{"compound": "IrGe4", "space_group": "P3121, no. 152", "method": "vdW-DF-cx", "calculated band gap [eV]": 0.00}
{"compound": "CaH2", "space_group": "Fm-3m, no. 225", "system": "under biaxial strain of -0.5% in the (001) plane", "method": "PBEsol", "calculated band gap [eV]": 0.00}
{"compound": "In8Ga3", "space_group": "C2/m, no. 12", "method": "r2SCAN", "calculated band gap [eV]": 0.00}
{"compound": "half-Heusler ZrNiSn", "method": "BLYP", "calculated band gap [eV]": 0.54, "experiment": "band gap = 0.45 eV (half-Heusler, single crystal, optical reflectivity with Kramers-Kronig analysis)"}
{"compound": "InGa4Sb5", "space_group": "Imm2", "method": "GW (G0W0@r²SCAN)", "calculated band gap [eV]": 0.74}
{"compound": "LiAg3C4N4S4", "space_group": "P1, no. 1", "method": "HSE06", "calculated band gap [eV]": 4.06}
{"compound": "C17H15NS4", "space_group": "P1, no. 1", "method": "HSE06+D3(BJ)", "calculated band gap [eV]": 1.67}
{"compound": "ZrSn2PtSe8", "space_group": "P2/m, no. 10", "system": "under an applied pressure of 1 GPa", "method": "HSE06+D3", "calculated band gap [eV]": 0.80}